Computed values

## MoNi5Al4 (space group P4/mmm), +1.5% biaxial strain in the (001) plane
HSE results
calculated bandgap energy: 0.00 eV

## C5H5FIN (space group P21/m), at 4.5 GPa
rVV10 results
calculated bandgap energy: 1.62 eV

## orthorhombic Ga₂STe₂ (space group Imm2, #44), under biaxial strain of +1.5% in the (100) plane
HSE results
calculated bandgap energy: 2.37 eV

## monoclinic HfPbO₃ (space group P2₁/m, #11), constrained to the PbTiO₃ lattice
B1WC results
calculated bandgap energy: 3.34 eV
experiment: unstrained HfPbO3 (perovskite, Pbam): band gap 3.4 eV (optical measurement)

## RaCrF6 (space group R-3m)
LAK results
calculated bandgap energy: 0.00 eV

## C10H10Cl2HgN6O2 (space group P-1), at 1 GPa
LDA results
calculated bandgap energy: 2.06 eV

## chalcopyrite CuGaSe2 (space group I-42d), +3.6% shear strain between [110] and [001]
EV93 results
calculated bandgap energy: 0.56 eV
experiment: unstrained CuGaSe2 (I-42d): band gap 1.6 eV

## HfTa2C (space group Cmcm)
LAK results
calculated bandgap energy: 0.00 eV